First-principles data

fluorite-type CoSi2 [Fm-3m, No. 225]; DFT (PBEsol); electron-phonon resistivity at 300 K: 9.1 μΩ·cm [measured: resistivity = 15 μΩ cm (fluorite, 298 K, approximate)]
trigonal ZrMoC [P31m, No. 157]; r2SCAN meta-GGA (remark: doubtful); electron-phonon resistivity at 300 K: 109.1 μΩ·cm
trigonal TiNb2RuN4 [P-3m1, No. 164]; DFT (PBEsol); electron-phonon resistivity at 300 K: 93.3 μΩ·cm
monoclinic Ti2Al3 [C2/m, No. 12]; DFT (PBEsol); electron-phonon resistivity at 300 K: 63.8 μΩ·cm
hexagonal Sc3CuRh2Ga3 [P-62m, No. 189]; r2SCAN meta-GGA; electron-phonon resistivity at 300 K: 34.8 μΩ·cm
hexagonal LaCu2Al [P6_3/mmc, No. 194]; r2SCAN meta-GGA; electron-phonon resistivity at 300 K: 46.0 μΩ·cm
tetragonal HfTiCu4In2 [P4/mmm, No. 123]; r2SCAN meta-GGA; electron-phonon resistivity at 300 K: 17.2 μΩ·cm
TaPd [P4/nmm]; DFT (PBEsol); electron-phonon resistivity at 300 K: 15.7 μΩ·cm
MgPd5Se [P4/mmm], on the lattice of MgPd5Te; DFT (PBEsol); electron-phonon resistivity at 300 K: 26.5 μΩ·cm
trigonal Hf3ZrGa2C2 [P3m1, No. 156]; DFT (PBEsol); electron-phonon resistivity at 300 K: 19.0 μΩ·cm
α-Ti [P6_3/mmc, No. 194], (10-10) in-plane biaxial strain of +0.5%; r2SCAN meta-GGA; electron-phonon resistivity at 300 K: 47.8 μΩ·cm [measured: unstrained Ti (P63/mmc): resistivity = 42 μΩ cm (293 K, handbook value)]
tetragonal YZrInGa [P4mm, No. 99], constrained to the ScZrInGa lattice; DFT (PBEsol); electron-phonon resistivity at 300 K: 30.4 μΩ·cm
tetragonal Hf2Zr3Cu [P4/mmm, No. 123]; DFT (PBEsol); electron-phonon resistivity at 300 K: 56.7 μΩ·cm
cubic Ti6PdSn [Pm-3, No. 200]; DFT (PBEsol); electron-phonon resistivity at 300 K: 73.8 μΩ·cm
orthorhombic Ru3Al5 [Amm2, No. 38]; DFT (PBEsol); electron-phonon resistivity at 300 K: 96.7 μΩ·cm
tetragonal ScNi5Al4 [P4/mmm, No. 123]; r2SCAN meta-GGA; electron-phonon resistivity at 300 K: 9.9 μΩ·cm